Relaxed structures from a DFT study of interstitial Co in CeO2 (Fm-3m)

They can include metastable forms and reference structures, such as a clean host or a free molecule. Learned potentials proposed many of the starting structures, and made any amorphous part.

A periodic cell (Ce39CoO78, charge +5), relaxed in r2SCAN:
118
Lattice="-8.1565 5.4377 8.1565 -8.1565 -8.1565 5.4377 8.1565 5.4377 8.1565" pbc="T T T"
O -1.371 -1.368 1.372
Ce -2.665 -0.065 2.662
O -1.342 1.335 4.047
O -4.07 -4.117 4.071
O -4.053 -1.384 4.054
O -1.346 -1.372 4.064
O -4.148 1.432 4.148
O 1.38 1.366 4.071
Co -5.247 2.536 5.245
Ce -2.696 -2.751 5.426
Ce -5.42 -0.255 5.426
Ce 0.044 -0.017 5.42
Ce -2.454 2.707 5.416
Ce 2.732 2.711 5.439
Ce -5.43 -5.401 5.459
O -4.143 1.438 6.521
O -6.503 1.703 6.507
O -4.412 3.796 6.5
O -6.771 -6.762 6.8
O -4.071 -4.059 6.805
O -6.79 -4.039 6.798
O -4.056 -1.36 6.816
O -1.351 -1.362 6.786
O -6.82 -1.295 6.822
O -1.334 1.345 6.808
O 1.389 1.35 6.796
O -1.415 4.098 6.824
O 1.324 4.068 6.797
O 4.03 4.068 6.796
O -6.944 4.234 6.933
Ce -8.115 -5.423 8.126
Ce 2.719 5.392 8.124
Ce -5.428 -2.732 8.191
Ce -8.217 -0.059 8.227
Ce -2.696 -0.013 8.183
Ce 0.031 2.704 8.174
Ce -5.499 2.794 8.294
O -6.836 1.356 9.429
O -4.086 1.379 9.433
O -4.055 4.129 9.418
O -9.491 -4.061 9.495
O -6.771 -4.075 9.52
O -4.035 -4.067 9.517
O -9.525 -1.369 9.512
O -6.812 -1.364 9.535
O -4.086 -1.339 9.52
O -1.394 -1.315 9.471
O -9.542 1.33 9.54
O 1.36 1.313 9.504
O -1.371 1.38 9.512
O 1.365 4.045 9.517
O 4.09 4.043 9.509
O -1.328 4.109 9.539
O -6.794 4.093 9.606
Ce 2.72 2.669 10.843
Ce -8.126 -2.706 10.889
Ce -2.741 -2.697 10.884
Ce -10.879 -0.016 10.877
Ce -5.433 -0.004 10.871
Ce -0.012 0.024 10.872
Ce -8.167 2.714 10.89
Ce -2.714 2.727 10.86
Ce -0.01 5.403 10.856
Ce -5.42 5.479 10.885
O -6.787 -1.361 12.232
O -4.081 -1.358 12.229
O -9.499 -1.345 12.244
O -1.364 -1.34 12.206
O 1.366 -1.251 12.229
O -9.514 1.35 12.237
O -6.79 1.36 12.212
O -4.071 1.365 12.187
O -1.361 1.373 12.221
O 1.356 1.406 12.232
O -4.065 4.088 12.19
O -1.356 4.088 12.232
O 1.346 4.085 12.216
O -4.034 6.808 12.241
O -1.275 6.813 12.238
O -12.219 -1.449 12.267
O -6.782 4.085 12.259
O 1.638 6.873 12.306
Ce -2.693 0 13.547
Ce -5.424 2.748 13.543
Ce -0.02 -2.675 13.615
Ce -8.159 0.007 13.563
Ce -0.02 2.706 13.584
Ce -2.704 5.436 13.576
Ce -10.811 -2.642 13.656
Ce -0.137 8.226 13.656
O -6.809 -1.388 14.941
O -4.052 -1.4 14.941
O -1.356 -1.359 14.946
O -9.515 1.368 14.937
O -4.059 1.368 14.916
O -1.357 1.36 14.937
O -6.793 4.08 14.94
O -4.067 4.069 14.926
O -4.032 6.777 14.949
O -9.501 -1.356 14.958
O -12.195 -1.318 14.974
O -6.808 1.373 14.979
O -1.382 4.056 14.974
O -1.262 6.778 14.989
O -1.462 9.514 14.956
Ce -5.418 -0.022 16.045
Ce -8.21 2.782 16.239
Ce -10.861 0.021 16.315
Ce -2.697 2.728 16.264
Ce -5.426 5.415 16.283
Ce -2.741 8.133 16.324
O -4.144 1.085 17.732
O -9.42 1.415 17.662
O -6.841 3.983 17.654
O -4.083 3.991 17.659
O -4.093 6.744 17.666
O -6.508 1.077 17.993
Ce -5.501 2.862 19.085

A periodic cell (Ce39CoO78, charge +3, atomic moments summing to 2 μB), relaxed in r2SCAN:
118
Lattice="-8.1565 5.4377 8.1565 -8.1565 -8.1565 5.4377 8.1565 5.4377 8.1565" pbc="T T T"
O -1.349 -1.381 1.293
Ce -2.726 -0.002 2.707
O -4.054 -4.083 4.036
O -1.501 -1.314 4.008
O -4.19 -1.35 4.068
O 1.387 1.234 4.055
O -4.089 1.368 4.083
O -1.351 1.403 4.086
Ce -5.45 -5.433 5.424
Ce -2.91 -2.67 5.38
Ce -5.476 0.024 5.443
Ce -2.733 2.724 5.436
Ce 2.725 2.714 5.432
Ce -0.023 0.122 5.454
O -1.179 -1.525 6.611
O -6.771 -6.779 6.787
O -6.796 -4.071 6.792
O -4.064 -4.066 6.788
O -6.775 -1.36 6.798
O -4.045 -1.325 6.805
O -1.394 1.308 6.823
O -6.813 1.363 6.783
O -4.101 1.378 6.817
O 1.34 1.393 6.782
O -6.798 4.078 6.834
O -4.076 4.085 6.801
O -1.36 4.062 6.792
O 1.369 4.052 6.789
O 4.082 4.069 6.781
Ce -8.155 -5.441 8.134
Ce -8.158 -0.028 8.142
Ce -2.715 5.427 8.145
Ce -5.447 -2.723 8.164
Ce -2.764 0.043 8.198
Ce -5.437 2.72 8.157
Ce -0.002 2.733 8.164
Ce 2.746 5.403 8.151
O -9.506 -4.077 9.506
O -6.788 -4.133 9.506
O -4.064 -4.068 9.502
O -9.525 -1.372 9.506
O -6.803 -1.388 9.51
O -4.086 -1.347 9.52
O -1.369 -1.32 9.481
O -6.814 1.357 9.473
O -4.088 1.367 9.52
O -1.389 1.384 9.53
O 1.335 1.372 9.507
O -4.061 4.1 9.497
O -1.354 4.096 9.516
O 1.356 4.091 9.511
O 4.083 4.055 9.5
O -9.547 1.328 9.551
O -6.776 4.095 9.627
Ce -8.186 2.695 10.74
Ce -8.15 -2.766 10.845
Ce -10.908 -0.037 10.835
Ce 2.682 2.723 10.842
Ce -5.369 5.507 10.804
Ce -2.729 -2.714 10.88
Ce -5.443 -0.013 10.883
Ce -0.006 0.033 10.902
Ce -2.719 2.728 10.871
Ce -0.009 5.432 10.894
O -6.786 -1.455 12.223
O -12.23 -1.358 12.229
O -9.518 -1.353 12.203
O -4.071 -1.364 12.243
O -1.357 -1.358 12.224
O -6.759 1.227 12.201
O -4.032 1.37 12.25
O -1.341 1.369 12.238
O 1.373 1.369 12.231
O -4.203 4.109 12.217
O -1.426 4.091 12.234
O 1.293 4.088 12.231
O -4.043 6.835 12.191
O -1.358 6.816 12.236
O 1.358 6.806 12.234
O -9.355 1.52 12.376
O -7.175 3.701 12.604
Ce -8.107 -0.203 13.549
Ce 0 -2.709 13.581
Ce -2.703 -0.018 13.59
Ce -5.308 2.697 13.621
Ce -0.007 2.723 13.597
Ce -2.716 5.449 13.595
Ce -0.008 8.148 13.612
Co -8.277 2.567 13.711
O -9.393 1.466 14.825
O -6.942 1.523 14.799
O -1.337 -1.373 14.947
O -12.214 -1.341 14.942
O -4.019 4.06 14.944
O -1.333 4.076 14.948
O -4.09 6.789 14.922
O -1.362 9.519 14.915
O -4.062 -1.374 14.966
O -9.51 -1.345 14.954
O -6.763 -1.338 14.961
O -4.118 1.326 14.98
O -1.373 1.347 14.952
O -1.369 6.793 14.963
O -6.735 4.125 15.085
Ce -10.867 0.013 16.317
Ce -5.406 -0.035 16.349
Ce -2.699 2.71 16.325
Ce -5.437 5.439 16.316
Ce -2.732 8.149 16.286
Ce -8.104 2.771 16.501
O -9.51 1.372 17.644
O -4.094 6.779 17.649
O -4.067 1.346 17.685
O -6.767 1.356 17.669
O -4.067 4.07 17.681
O -6.789 4.09 17.768
Ce -5.415 2.719 19.064
O -6.794 4.086 20.422

A periodic cell (Ce39CoO78, charge +2, atomic moments summing to 3 μB), relaxed in r2SCAN with forces of up to 0.13 eV/Å left:
118
Lattice="-8.1565 5.4377 8.1565 -8.1565 -8.1565 5.4377 8.1565 5.4377 8.1565" pbc="T T T"
O -1.363 -1.351 1.358
Ce -2.708 0.004 2.71
O -4.077 -4.077 4.082
O -4.08 -1.362 4.069
O -1.359 -1.355 4.076
O -4.08 1.376 4.073
O -1.36 1.365 4.083
O 1.358 1.365 4.08
Ce -8.156 -8.139 5.447
Ce -5.423 -5.447 5.441
Ce -2.707 -2.729 5.437
Ce -5.321 0.005 5.442
Ce 0.002 0.001 5.44
Ce -2.705 2.733 5.44
Ce 2.707 2.735 5.439
O -6.857 -1.289 6.739
O -6.798 -6.792 6.801
O -6.784 -4.076 6.808
O -4.07 -4.084 6.808
O -4.078 -1.369 6.805
O -1.359 -1.362 6.797
O -6.828 1.325 6.761
O -4.066 1.365 6.808
O -1.351 1.359 6.802
O 1.363 1.36 6.803
O -6.792 4.094 6.8
O -4.078 4.081 6.792
O -1.356 4.077 6.801
O 1.36 4.077 6.799
O 4.08 4.082 6.796
Ce -8.156 -5.443 8.179
Ce -5.433 -2.716 8.164
Ce -2.704 0 8.17
Ce -5.438 2.721 8.154
Ce 0.002 2.699 8.15
Ce -8.147 0.007 8.276
O -9.514 -4.071 9.521
O -6.794 -4.071 9.522
O -4.081 -4.07 9.508
O -9.518 -1.358 9.516
O -6.786 -1.36 9.519
O -4.076 -1.356 9.521
O -1.354 -1.362 9.515
O -9.524 1.375 9.51
O -6.786 1.37 9.53
O -4.07 1.369 9.524
O -1.361 1.356 9.522
O 1.363 1.356 9.522
O -6.796 4.085 9.511
O -4.084 4.069 9.51
O -1.368 4.067 9.515
O 1.371 4.07 9.514
O 4.085 4.072 9.51
Ce 0.001 5.436 10.745
Ce -8.155 -2.723 10.89
Ce -2.727 -2.71 10.873
Ce -10.883 0.006 10.884
Ce -5.423 0.004 10.889
Ce 0.001 -0.013 10.869
Ce -8.157 2.742 10.883
Ce -2.72 2.715 10.876
Ce 2.719 2.718 10.88
Ce -5.45 5.439 10.861
O -12.232 -1.357 12.235
O -9.518 -1.358 12.232
O -6.795 -1.357 12.237
O -4.075 -1.359 12.237
O -1.361 -1.36 12.236
O -9.513 1.364 12.231
O -6.797 1.364 12.238
O -4.076 1.36 12.24
O -1.364 1.359 12.232
O 1.367 1.357 12.235
O -6.799 4.081 12.232
O -4.08 4.074 12.224
O -4.083 6.809 12.231
O -1.298 4.143 12.301
O 1.294 4.137 12.295
O -1.301 6.729 12.293
O 1.292 6.732 12.307
Ce -10.888 -2.722 13.584
Ce -5.425 -2.719 13.584
Ce -8.157 0.01 13.579
Ce -2.729 -0.008 13.598
Ce 0.003 2.592 13.599
Ce -5.45 2.707 13.596
Ce -2.854 5.439 13.595
Co -0.037 5.427 13.573
Ce 0.008 8.279 13.597
O -9.522 -1.356 14.948
O -9.516 1.356 14.949
O -1.298 4.142 14.887
O -1.282 6.729 14.882
O -12.231 -1.361 14.953
O -6.789 -1.354 14.954
O -4.078 -1.361 14.954
O -1.357 -1.354 14.958
O -6.795 1.356 14.951
O -4.082 1.354 14.963
O -1.368 1.36 14.967
O -6.798 4.075 14.954
O -4.082 4.07 14.962
O -4.074 6.806 14.967
O -1.364 9.515 14.96
Ce -10.874 0 16.31
Ce -5.433 0.004 16.309
Ce -8.156 2.725 16.294
Ce -2.716 2.723 16.319
Ce -5.45 5.439 16.329
Ce -2.719 8.166 16.317
O -9.523 1.357 17.665
O -6.782 1.359 17.663
O -4.069 1.371 17.663
O -6.798 4.077 17.672
O -4.074 4.085 17.674
O -4.084 6.81 17.683
Ce -5.424 2.732 19.031
O -6.793 4.084 20.392

A periodic cell (Ce20CoO40, charge +4, atomic moments summing to 1 μB), relaxed in r2SCAN with forces of up to 0.31 eV/Å left:
61
Lattice="-2.7188 5.4377 8.1565 8.1565 5.4377 2.7188 -8.1565 5.4377 -2.7188" pbc="T T T"
O -6.759 6.789 -1.438
Ce -2.72 2.718 -0.003
Ce -5.42 5.43 -0.006
Ce -0.022 5.41 0.037
Ce -2.718 8.156 -0.004
O -4.06 4.065 1.34
O -6.702 6.678 1.275
O 1.335 6.784 1.315
O -4.116 9.531 1.346
O -1.34 4.065 1.402
O 1.383 4.09 1.397
O 4.068 4.115 1.36
O -3.995 6.773 1.37
O -1.351 6.76 1.353
O -1.404 9.489 1.355
O 1.321 9.523 1.434
O -6.958 9.208 1.521
Ce 0.069 2.644 2.546
Ce -2.726 5.435 2.69
Ce 8.138 5.442 2.719
Ce 2.74 5.465 2.677
Ce -5.275 8.096 2.678
Ce -0.035 8.126 2.701
Co -8.152 8.151 2.711
Ce -2.756 10.837 2.68
O -7.093 9.348 3.9
O 4.082 6.782 4.041
O 1.357 6.694 4.053
O -4.123 6.777 4.098
O -1.415 6.779 4.064
O 6.782 6.757 4.118
O 1.361 9.384 4.093
O -4.153 9.525 4.087
O -1.406 9.535 4.056
O -4.003 12.226 4.065
O -9.614 9.636 4.161
O -1.065 12.396 4.247
O -1.182 3.913 4.354
Ce 2.758 8.128 5.405
Ce 0.056 10.682 5.383
Ce -0.057 5.627 5.488
Ce -2.758 8.182 5.464
Ce -5.399 10.914 5.473
Ce -2.88 13.655 5.474
O 1.186 12.395 6.518
O -1.193 12.543 6.625
O -4.097 6.81 6.811
O 1.407 6.774 6.813
O -1.361 6.928 6.777
O -4.082 9.53 6.829
O 1.415 9.53 6.806
O 4.124 9.535 6.772
O -6.783 9.556 6.75
O -1.358 9.618 6.818
O -4.037 12.218 6.805
O -6.753 12.26 6.796
Ce 0.036 8.184 8.168
Ce 2.726 10.877 8.18
Ce -0.07 13.669 8.323
O 3.993 9.539 9.499
O 1.339 12.247 9.467

A periodic cell (Ce39CoO78, charge +5), relaxed in r2SCAN with forces of up to 0.11 eV/Å left:
118
Lattice="-8.1565 5.4377 8.1565 -8.1565 -8.1565 5.4377 8.1565 5.4377 8.1565" pbc="T T T"
O -1.398 -1.342 1.405
Ce -2.735 -0.006 2.724
O -4.081 -4.119 4.092
O -4.102 -1.368 4.128
O -1.406 -1.362 4.121
O 1.359 1.313 4.09
O -1.351 1.359 4.064
O -4.066 1.387 4.169
Ce -5.499 0.039 5.233
Ce -2.632 2.802 5.344
Ce -5.425 -5.53 5.399
Ce -0.001 0 5.447
Ce -2.738 -2.768 5.463
Ce 2.712 2.652 5.495
O -6.946 1.476 6.629
O -1.31 4.114 6.741
O -6.798 -6.882 6.793
O -4.053 -4.195 6.782
O -6.82 -4.134 6.772
O -1.394 -1.353 6.824
O -1.477 1.402 6.786
O 1.296 1.354 6.814
O -4.038 3.904 6.762
O -6.767 4.139 6.809
O 1.377 4.089 6.819
O 4.094 4.058 6.838
O -4.27 -1.498 6.996
O -6.637 -1.106 6.958
O -4.505 0.876 7.215
Ce -8.178 -5.517 8.142
Ce -8.36 0.043 8.098
Ce -5.435 -3.138 8.168
Co -5.437 -0.445 8.155
Ce -2.519 0.043 8.216
Ce 0.029 2.738 8.168
Ce -5.436 2.82 8.151
Ce -8.159 5.411 8.161
Ce -2.707 5.42 8.151
Ce 2.715 5.413 8.176
O -6.373 0.881 9.082
O -6.606 -1.492 9.32
O -4.24 -1.104 9.36
O -9.491 -4.066 9.487
O -9.485 -1.346 9.497
O -1.238 1.34 9.507
O 1.43 1.348 9.526
O -9.401 1.386 9.546
O -6.835 3.896 9.542
O -4.109 4.132 9.481
O -1.362 4.073 9.473
O -6.817 -4.198 9.551
O -4.043 -4.099 9.563
O -1.433 -1.387 9.563
O 1.361 4.064 9.551
O 4.058 4.066 9.55
O -3.924 1.479 9.655
Ce -0.023 5.42 10.835
Ce -8.14 -2.734 10.88
Ce -10.873 -0.027 10.888
Ce 0.037 -0.029 10.897
Ce -2.713 2.735 10.879
Ce 2.728 2.67 10.883
Ce -5.439 5.42 10.887
Ce -2.657 -2.797 10.951
Ce -8.255 2.8 10.974
Ce -5.382 0.048 11.072
O -6.824 1.388 12.121
O 1.372 6.774 12.104
O -12.219 -1.439 12.222
O -9.493 -1.357 12.213
O -4.038 -1.382 12.18
O -6.781 -1.347 12.177
O -1.353 1.321 12.239
O 1.354 1.334 12.231
O -1.379 4.041 12.211
O -4.114 4.074 12.229
O -4.08 6.782 12.241
O -1.357 6.756 12.219
O -1.334 -1.407 12.262
O -4.091 1.346 12.336
O -9.56 1.377 12.277
O 1.313 4.048 12.307
O -6.849 4.086 12.268
Ce -0.059 2.631 13.528
Ce -8.169 -0.012 13.584
Ce -2.698 -0.02 13.621
Ce -5.445 2.747 13.616
Ce -2.753 5.426 13.563
Ce -0.005 8.159 13.564
O -9.511 -1.372 14.933
O -6.805 -1.368 14.878
O -1.369 1.333 14.937
O -6.806 1.355 14.904
O -4.055 4.071 14.95
O -1.289 4.053 14.903
O -12.223 -1.389 14.952
O -4.083 -1.373 14.964
O -1.367 -1.379 14.963
O -9.519 1.355 14.962
O -4.083 1.36 14.976
O -6.803 4.073 14.968
O -4.141 6.779 14.971
O -1.48 6.777 14.968
O -1.357 9.494 14.977
Ce -10.832 -0.074 16.314
Ce -5.441 0.021 16.264
Ce -8.15 2.69 16.303
Ce -2.729 2.707 16.293
Ce -5.438 5.421 16.332
Ce -2.751 8.16 16.343
O -6.774 1.347 17.636
O -4.046 1.376 17.647
O -9.499 1.341 17.686
O -6.826 4.052 17.673
O -4.075 4.073 17.671
O -4.015 6.781 17.696
Ce -5.438 2.696 18.997
O -6.777 4.073 20.382

A periodic cell (Ce20CoO40, charge +5), relaxed in r2SCAN with forces of up to 0.17 eV/Å left:
61
Lattice="-2.7188 5.4377 8.1565 8.1565 5.4377 2.7188 -8.1565 5.4377 -2.7188" pbc="T T T"
O -6.773 6.791 -1.354
Ce -2.764 2.723 -0.034
Ce -5.434 5.415 -0.021
Ce -0.08 5.422 0.023
Ce -2.753 8.175 -0.005
O 1.293 6.81 1.243
O -4.104 4.087 1.322
O -1.395 4.103 1.385
O 1.341 4.111 1.371
O 4.036 4.118 1.364
O -4.118 6.795 1.358
O -1.422 6.79 1.355
O -6.919 6.859 1.433
O -1.414 9.506 1.361
O 1.321 9.526 1.441
O -4.121 9.568 1.358
O -6.956 9.223 1.495
Ce -0.002 2.712 2.46
Co -8.083 7.921 2.495
Ce 2.72 5.486 2.648
Ce 8.111 5.442 2.727
Ce -2.791 5.473 2.668
Ce -0.055 8.112 2.691
Ce -5.269 8.189 2.737
Ce -2.75 10.859 2.675
O 1.338 6.7 4.029
O 4.059 6.802 4.018
O -6.98 9.424 3.976
O -4.03 12.244 4.047
O -1.428 6.68 4.079
O -4.14 6.809 4.096
O 6.749 6.792 4.082
O 1.357 9.448 4.085
O -1.404 9.46 4.066
O -4.109 9.556 4.096
O -1.128 12.291 4.149
O -9.642 9.666 4.199
O -1.127 3.758 4.394
Ce 2.744 8.12 5.399
Ce 0 10.582 5.425
Ce -0.051 5.561 5.514
Ce -2.767 8.146 5.475
Ce -5.428 10.909 5.452
Ce -2.905 13.658 5.466
O 1.189 12.37 6.509
O -1.137 12.569 6.474
O -4.12 6.799 6.794
O 1.388 6.783 6.803
O -1.363 6.915 6.808
O -4.12 9.521 6.818
O 1.393 9.501 6.813
O -6.831 9.573 6.773
O -1.397 9.601 6.829
O 4.124 9.556 6.765
O -4.04 12.231 6.802
O -6.774 12.252 6.799
Ce 0.027 8.162 8.179
Ce 2.705 10.879 8.172
Ce -0.075 13.706 8.248
O 1.311 12.263 9.427
O 3.965 9.537 9.495

A periodic cell (Ce39CoO78, charge +5), relaxed in r2SCAN with forces of up to 0.11 eV/Å left:
118
Lattice="-8.1565 5.4377 8.1565 -8.1565 -8.1565 5.4377 8.1565 5.4377 8.1565" pbc="T T T"
O -1.344 -1.363 1.353
Ce -2.718 0.004 2.684
O 1.384 1.366 4.034
O -4.044 -4.052 4.097
O -4.062 -1.359 4.075
O -1.367 -1.391 4.062
O -4.072 1.365 4.06
O -1.365 1.371 4.1
Ce 0.025 -0.023 5.162
Ce -5.429 -5.433 5.42
Ce -2.728 -2.756 5.41
Ce -5.421 0.016 5.434
Ce 2.745 2.727 5.386
Ce -2.768 2.777 5.362
O -6.785 -6.793 6.746
O -4.108 4.119 6.748
O -6.78 -4.07 6.75
O -4.072 -4.071 6.791
O -6.747 -1.351 6.801
O -3.989 -1.349 6.795
O 1.298 1.083 6.847
O -6.75 1.368 6.794
O -3.98 1.412 6.784
O -1.399 3.977 6.776
O 1.361 3.99 6.782
O -6.801 4.096 6.798
O 4.074 4.066 6.787
O -1.069 -1.286 6.863
O -1.065 1.07 7.119
Co 0.193 -0.186 7.957
Ce -8.139 -5.411 8.102
Ce -5.42 -2.722 8.138
Ce -8.146 5.433 8.148
Ce -8.138 -0.01 8.155
Ce -2.857 0.066 8.214
Ce -5.455 2.739 8.161
Ce -0.056 2.86 8.207
Ce 2.721 5.421 8.153
O -1.064 -1.018 9.22
O 1.029 1.075 9.213
O -9.508 -4.078 9.5
O -6.782 -4.091 9.486
O -4.096 -4.103 9.533
O -9.481 -1.371 9.513
O -6.748 -1.382 9.509
O -3.978 -1.382 9.548
O -9.548 1.347 9.512
O -6.841 1.348 9.512
O -4.178 1.356 9.517
O 1.38 3.989 9.546
O -6.795 4.077 9.507
O -4.077 4.094 9.482
O 4.099 4.091 9.519
O -1.347 4.185 9.508
O -1.503 1.513 9.651
Ce -8.139 -2.744 10.845
Ce -8.152 2.671 10.838
Ce -5.407 5.436 10.824
Ce -2.774 -2.777 10.941
Ce -10.84 -0.018 10.888
Ce -5.455 -0.027 10.882
Ce -2.735 2.762 10.894
Ce 2.789 2.792 10.933
Ce 0.012 5.476 10.894
Ce -0.055 0.073 11.007
O -1.392 -1.362 12.143
O 1.386 1.41 12.135
O -9.511 -1.41 12.219
O -6.808 -1.413 12.225
O -12.241 -1.342 12.228
O -9.506 1.323 12.231
O -6.779 1.323 12.224
O -4.086 1.35 12.243
O -6.766 4.037 12.217
O -4.069 4.078 12.223
O -1.33 4.112 12.235
O -4.071 6.795 12.216
O -1.349 6.835 12.232
O 1.371 6.815 12.239
O -4.099 -1.391 12.255
O -1.349 1.373 12.323
O 1.401 4.116 12.252
Ce -5.38 2.653 13.535
Ce -10.881 -2.698 13.587
Ce -8.152 -0.052 13.558
Ce -2.724 -0.006 13.604
Ce 0.021 2.76 13.604
Ce -2.673 5.452 13.562
Ce 0.013 8.141 13.624
O -6.784 -1.4 14.941
O -1.348 -1.361 14.927
O -12.23 -1.349 14.936
O -9.515 -1.313 14.947
O -6.768 1.331 14.926
O -4.061 1.345 14.934
O -9.526 1.366 14.932
O -4.056 4.052 14.919
O -1.335 4.084 14.945
O -4.05 6.812 14.931
O -4.071 -1.369 14.952
O -1.341 1.363 14.976
O -6.859 4.148 15.021
O -1.328 6.798 14.954
O -1.371 9.511 14.97
Ce -10.89 -0.015 16.299
Ce -5.409 -0.035 16.299
Ce -8.132 2.46 16.3
Ce -2.67 2.701 16.291
Ce -5.17 5.423 16.289
Ce -2.684 8.167 16.324
O -6.858 4.152 17.397
O -9.535 1.423 17.693
O -6.769 1.354 17.69
O -4.063 1.354 17.658
O -4.048 4.062 17.68
O -4.131 6.813 17.695
Ce -5.411 2.703 19.054
O -6.799 4.097 20.306

A periodic cell (Ce20CoO40, charge +2, atomic moments summing to 3 μB), relaxed in r2SCAN:
61
Lattice="-2.7188 5.4377 8.1565 8.1565 5.4377 2.7188 -8.1565 5.4377 -2.7188" pbc="T T T"
O -4.068 4.081 -1.346
O -6.807 6.796 -1.347
O -4.069 6.793 -1.347
Ce -2.734 2.705 0.003
Ce -5.42 5.439 0.023
Ce -0.125 5.439 -0.005
Ce -2.734 8.172 0.003
Ce -0.02 10.877 0.023
O 1.416 4.141 1.298
O 1.412 6.738 1.298
O -4.079 4.077 1.371
O -1.372 4.068 1.356
O -6.785 6.807 1.36
O -4.078 6.801 1.372
O -1.371 6.809 1.357
O -4.085 9.505 1.375
O -1.369 9.515 1.362
O 1.35 9.52 1.372
Ce 0 2.735 2.706
Ce -2.719 5.438 2.722
Ce -5.439 8.142 2.738
Ce -0.002 8.147 2.707
Ce -2.719 10.876 2.722
Ce 2.71 5.438 2.847
O -1.36 4.075 4.072
O 1.348 4.069 4.083
O -4.066 6.808 4.087
O -1.359 6.801 4.073
O 1.346 6.807 4.081
O 4.074 6.807 4.09
O 6.788 6.801 4.081
O -9.525 9.521 4.071
O -6.788 9.519 4.072
O -4.07 9.513 4.081
O -1.355 9.508 4.071
O 1.373 9.508 4.081
O -4.069 12.238 4.082
O -1.353 12.246 4.069
Ce 0.008 10.876 5.315
Ce -0.018 5.438 5.42
Ce -2.703 8.173 5.44
Ce -5.418 10.876 5.421
Ce -2.704 13.58 5.441
Ce 2.72 8.168 5.455
O -4.077 6.807 6.813
O -1.37 6.797 6.789
O 1.368 6.794 6.79
O -4.079 9.508 6.787
O 4.09 9.506 6.806
O -4.081 12.244 6.788
O -1.292 9.582 6.857
O 1.307 9.576 6.864
O -1.297 12.178 6.853
O 1.303 12.174 6.864
Ce 0 8.031 8.159
Co 0 10.876 8.159
Ce 2.844 10.876 8.168
Ce -0.001 13.721 8.16
O 4.081 9.508 9.531
O 1.296 9.574 9.465
O 1.292 12.171 9.462

A periodic cell (Ce20CoO40, charge +5), relaxed in HSE06:
61
Lattice="-2.7188 5.4377 8.1565 8.1565 5.4377 2.7188 -8.1565 5.4377 -2.7188" pbc="T T T"
O -6.752 6.774 -1.36
Ce -5.395 5.384 -0.069
Ce -2.749 2.713 -0.046
Ce -2.725 8.189 -0.012
Ce -0.07 5.393 0.06
O -4.095 4.071 1.265
O -4.103 6.78 1.35
O 1.301 6.785 1.257
O -1.384 9.514 1.346
O -1.379 4.105 1.409
O 1.354 4.084 1.366
O 4.04 4.128 1.36
O -1.414 6.801 1.351
O -6.89 6.871 1.443
O -6.891 9.199 1.439
O 1.358 9.494 1.45
O -4.073 9.556 1.355
Ce 0.016 2.69 2.477
Co -7.981 7.954 2.523
Ce -2.789 5.49 2.644
Ce 2.741 5.484 2.638
Ce 8.119 5.451 2.723
Ce -0.046 8.116 2.692
Ce -5.224 8.168 2.716
Ce -2.744 10.855 2.658
O -7.193 9.215 3.765
O 1.347 6.714 4.027
O 4.059 6.794 4.022
O -3.975 12.269 4.047
O -1.417 6.692 4.059
O -4.113 6.822 4.09
O 6.745 6.801 4.079
O -1.414 9.462 4.058
O 1.363 9.458 4.092
O -4.159 9.57 4.1
O -9.7 9.715 4.218
O -1.06 12.304 4.161
O -1.065 3.785 4.422
Ce 2.759 8.116 5.387
Ce 0.008 10.596 5.417
Ce -0.065 5.592 5.482
Ce -2.758 8.161 5.473
Ce -5.34 10.973 5.494
Ce -2.835 13.682 5.458
O 1.247 12.31 6.49
O -1.086 12.626 6.491
O -6.809 9.588 6.681
O 4.164 9.564 6.737
O 1.424 6.698 6.807
O -4.109 6.803 6.784
O -1.333 6.959 6.777
O -4.094 9.521 6.84
O 1.409 9.46 6.815
O -1.381 9.638 6.824
O -3.986 12.234 6.801
O -6.731 12.278 6.801
Ce 0.046 8.164 8.178
Ce 2.732 10.864 8.168
Ce -0.092 13.672 8.259
O 1.321 12.259 9.439
O 3.955 9.527 9.46

A periodic cell (Ce20CoO40, charge +5), relaxed in HSE06 with forces of up to 0.11 eV/Å left:
61
Lattice="-2.7188 5.4377 8.1565 8.1565 5.4377 2.7188 -8.1565 5.4377 -2.7188" pbc="T T T"
O -6.758 6.778 -1.379
Ce -5.407 5.396 -0.053
Ce -2.748 2.721 -0.043
Ce -0.058 5.396 0.045
Ce -2.722 8.18 -0.016
O -4.093 4.07 1.276
O -1.403 6.792 1.344
O 1.307 6.787 1.266
O -4.084 9.545 1.348
O -1.387 9.51 1.342
O -1.368 4.097 1.394
O 1.363 4.082 1.366
O 4.048 4.132 1.36
O -4.083 6.778 1.353
O -6.866 6.851 1.416
O 1.347 9.499 1.448
Ce 0.023 2.684 2.477
Ce -2.772 5.474 2.649
Ce 2.746 5.498 2.632
Co -8.028 7.996 2.568
Ce 8.119 5.449 2.721
Ce -0.048 8.114 2.692
Ce -5.227 8.152 2.711
Ce -2.753 10.843 2.651
O -7.146 9.245 3.785
O 1.349 6.728 4.031
O 4.064 6.788 4.023
O -3.982 12.258 4.048
O 1.278 3.827 4.144
O -1.419 6.706 4.056
O -4.115 6.813 4.087
O 6.746 6.801 4.083
O 1.362 9.449 4.093
O -1.411 9.469 4.053
O -4.157 9.559 4.092
O -9.686 9.705 4.207
O -1.1 12.295 4.155
O -1.088 3.817 4.379
Ce 2.762 8.116 5.389
Ce 0.013 10.596 5.413
Ce -0.062 5.608 5.478
Ce -2.759 8.162 5.467
Ce -5.355 10.964 5.49
Ce -2.841 13.671 5.453
O 1.251 12.302 6.539
O -1.123 12.579 6.532
O -6.812 9.59 6.693
O 4.159 9.558 6.743
O 1.42 6.71 6.807
O -4.109 6.801 6.785
O -1.338 6.952 6.774
O -4.093 9.518 6.83
O 1.414 9.468 6.812
O -1.377 9.624 6.82
O -4 12.229 6.796
O -6.742 12.279 6.805
Ce 0.05 8.166 8.174
Ce 2.74 10.858 8.176
Ce -0.092 13.678 8.271
O 1.325 12.264 9.443
O 3.969 9.522 9.461
